crystal  space group  case  method  remark  result  experiment
SiO2  Imma  -0.8% biaxial strain in the (100) plane  non-SCC DFTB (tight binding)  without LO-TO splitting  highest-frequency Γ mode without LO–TO splitting 1273 1/cm  unstrained SiO2 (P42/mnm): highest zone-centre phonon = 966.2 cm⁻¹ (Raman)
rhombohedral TaNb2C3  R32  +3% uniaxial strain along [0001]  revPBE  -  density of electronic states g(E) within roughly 0.2 eV on either side of the Fermi level 0.859 states/eV per atom; E_strain 21.03 meV/atom; uniaxial stress σ (positive in tension) 18.66 GPa  -
trigonal BiVSe4  P3m1  -  PBE+D3(BJ)  -  formation energy from the elements -0.3 eV per atom  -
tetragonal Si5C3Ge2  I-4m2  -  SCAN  -  density of electronic states g(E) within roughly 0.2 eV on either side of the Fermi level 0.189 states/eV per atom  -